Computed values

GaV7 (#139), face: (0 0 1) by DFT (PBEsol) -> area-weighted mean surface energy from the Wulff construction 2.57 J/m², flatness of the equilibrium crystal shape 1.08, equilibrium crystal shape (ECS) elongation 1, sphericity of the Wulff shape 0.97, energy of formation of a 5 nm nanocrystal 0.191 eV per atom, area fraction of {001} facets in the Wulff shape 13 %
calcium thiocyanate (#15) by G0W0 from r2SCAN -> calculated G₀W₀ quasiparticle band gap 6.06 eV
Mn13Ge2 (#12) by r2SCAN meta-GGA (remark: the magnetic order is undecided) -> net magnetic moment μ 0.00 μB per atom
Zn5CuZr(011) surface (#62) by RPBE (remark: on (011), C next to Zn, O to Zr) -> RPBE activation energy for CO2* dissociation 0.17 eV, transition-state energy ETS for dissociative adsorption of CO2 with the RPBE functional -0.46 eV
Pb3Fe2Te2O12 (Cc) by HSE06 hybrid DFT -> calculated Eg 3.27 eV
Al2LaGe2 (#164) by r2SCAN meta-GGA -> density 5.00 g cm⁻³, signed distance to the hull of all other phases (positive above) -34 meV per atom, atomization energy per atom 4.33 eV per atom, DOS(EF) 0.35 per eV per atom
InSc2N (#194) by HSE06 hybrid DFT -> density 5.32 g cm⁻³, signed distance to the hull of all other phases (positive above) 32 meV per atom
In5As3S3 (Cm) by G0W0 with the Wannier-Mott model (from r2SCAN) (remark: with the binding by the Wannier-Mott model) -> calculated optical bandgap at the G0W0/BSE level 1.55 eV, lowest zero-momentum exciton energy EX (G0W0/BSE) 1.55 eV
NiMn2 (#71) by r2SCAN meta-GGA -> shear modulus G 53 GPa, elastic modulus (E) 137 GPa
NbAgRb2Se4 (#70) by an optimally tuned hybrid (PBE-based, with a spin-orbit correction) -> calculated difference between the minimum direct gap and the fundamental gap with the optimally tuned hybrid functional 0.04 eV
Mo2V (#12) by r2SCAN meta-GGA -> shear modulus G 100 GPa, elastic modulus (E) 265 GPa
W2Ta5(10-17) surface (#166) by r2SCAN meta-GGA -> WF 4.83 eV
stannous sulfide (#62), temperature: 300, carriers: holes, doping: 19 by AMSET in r2SCAN with spin-orbit coupling -> p-type Seebeck coefficient S (10¹⁹ cm⁻³, 300 K, AMSET) 219 μV K⁻¹
Ba5Sb2O2(102) surface (#123) by r2SCAN meta-GGA (remark: may be polar) -> surface energy γ 0.57 J/m²
NbTa2C3 (#194) by r2SCAN meta-GGA -> area-weighted mean surface energy from the Wulff construction 2.49 J/m², Wulff area ratio A_{hkl}/A_total for the dominant form 38 %, flatness of the equilibrium crystal shape 1, equilibrium crystal shape (ECS) elongation 1.33, sphericity of the Wulff shape 0.94, energy of formation of a 5 nm nanocrystal -0.451 eV per atom
MgCu2GeTe3S(130) surface (#8), against: water by r2SCAN+rVV10 -> semilocal ionization energy 4.93 eV, EA (semi-local DFT) 4.30 eV
magnesium aluminium oxide (#14) by r2SCAN meta-GGA -> shear modulus G 44 GPa, elastic modulus (E) 117 GPa; vs measured: MgAl2O4 (Fd-3m): Young's modulus = 273 GPa (ceramic); MgAl2O4 (spinel, Fd-3m): shear modulus = 108.3 GPa (single crystal, 298 K, natural crystal, isotropic Hashin-Shtrikman average of single-crystal constants, rectangular parallelepiped resonance)
Zn5Te4S (#82) by r2SCAN+rVV10 -> net magnetic moment μ 0.00 μB per atom
CaSb2S2F4(114) surface (#139) by r2SCAN meta-GGA (remark: perhaps lowered by a distortion) -> surface energy γ 0.27 J/m²
zinc aluminum sulfide (#82) by r2SCAN meta-GGA -> mean atomic volume 20.9 Å³ per atom; vs measured: ZnAl2S4 (Fd-3m): volume = 17.88 Å³/atom (diffraction)
dolomite-type MgSnB2O6 by r2SCAN+rVV10 -> position of the hole polaron level relative to the valence band edge 1.90 eV, EST(h⁺) 0.69 eV
molybdenum nickel boride (#71) by DFT (PBEsol) -> enthalpy of formation -0.55 eV per atom
GeSiO4 (I-4) by TASK -> calculated TASK band gap indirectness (E_dir − Eg) 0.05 eV
Cr7Mg16PN24 (#6) by r2SCAN meta-GGA (remark: the magnetic order is undecided) -> net magnetic moment μ 0.15 μB per atom
CrMg7Li8Rb8O16 (#1) by r2SCAN meta-GGA -> density 3.61 g cm⁻³, signed distance to the hull of all other phases (positive above) 87 meV per atom, atomization energy per atom 4.03 eV per atom
RuAl4 (P-421c), (100) surface by r2SCAN meta-GGA -> surface energy γ 1.42 J/m²
M'-fergusonite erbium orthotantalate by HSE06 hybrid DFT (remark: 4f levels left out) -> calculated smallest direct band-gap energy Eg,dir 6.13 eV
Si19Te8 (R3c), V on Te's site by the study of a defect (r2SCAN, against HSE06's band edges) -> formation energy of the defect with the Fermi level at mid-gap, under growth conditions that favour it 2.93 eV
Pb2Rb2Se3 (#14) by r2SCAN+rVV10 -> shear modulus G 9 GPa, elastic modulus (E) 23 GPa
YZrNi8B2 (P6/mmm), (10-10) surface, no spin by r2SCAN meta-GGA -> surface energy γ 2.26 J/m²
V2TiC2 (#71) by DFT (PBEsol) -> mean atomic volume 10.8 Å³ per atom
NdVO3 (P21/m) by r2SCAN+U (remark: 4f moments left out) -> net magnetic moment μ 0.00 μB per atom